DFT results

MACE-MPA-0 (machine-learned potential) predicts that Hf3VN4 (Pm-3m) (on the lattice of Hf3TiN4) has a shear modulus (Hill average) of 129.2 GPa, a Young's modulus (Hill average) of 332.0 GPa, an elastic constant C11 of 454.1 GPa, an elastic constant C12 of 158.2 GPa, an elastic constant C44 of 118.0 GPa and a Poisson's ratio (Hill average) of 0.285.
PBE+D3(BJ) predicts that palladium disulfide (Pbca) (+2% biaxial strain in the (001) plane) has a longest distance from Pd to its first shell of neighbours of 2.380 Å and a strain normal to the (001) plane of -6.037 %.
DFT-PBEsol predicts that InGa5N4As2 (Cm) (+1.5% uniaxial strain along [010]) has a longest distance from Ga to its first shell of neighbours of 2.088 Å and a mean transverse strain of -0.397 %.
DFT-PBE predicts that SrBiNO2 (I4/mcm) (at 5 GPa) (remark: doubtful) has a density of states within about 0.2 eV of the Fermi level of 0.534 states/eV per atom.
PBE+D3(BJ) gives PtNiTe2 (R3m) a density of states within about 0.2 eV of the Fermi level of 0.516 states/eV per atom and a mean Fermi velocity of 7.048 10⁵ m/s.
GFN1-xTB (tight binding) predicts that Si7Ge3Sn4 (Imm2) (+1.5% uniaxial strain along [010], other dimensions held) has an energy relative to the unstrained cell of 1.993 meV/atom and a uniaxial stress, positive in tension of 1.619 GPa.
DFT-PBE predicts that rhombohedral germanium telluride (-1.6% biaxial strain in the (0001) plane) has an energy relative to the unstrained cell of 4.335 meV/atom and a mean in-plane stress, positive in tension of -1.477 GPa.
DFT-PBE gives NbSiC2 (P3m1) (remark: doubtful: it includes the strain energy of another functional's geometry) a formation energy of 0.0 eV per atom.
DFT-PBEsol gives Mg2Cd2STe3 (Pmm2) an electron effective mass of 0.13 electron masses.
DFT-r2SCAN gives scandium aluminate (R32) (remark: without LO-TO splitting) a highest zone-center phonon of 695 cm⁻¹.
DFT-PBE predicts that WNb2 (P-3m1) has a lowest optical phonon at the zone centre (negative if imaginary) of 144.8 cm⁻¹.
DFT (LDA) predicts that awaruite (FeNi3) has a magnetic moment of 1.2 μB per atom. As measured, FeNi3 (Pm-3m) has a saturation moment per atom of 1.183 μB (magnetic induction).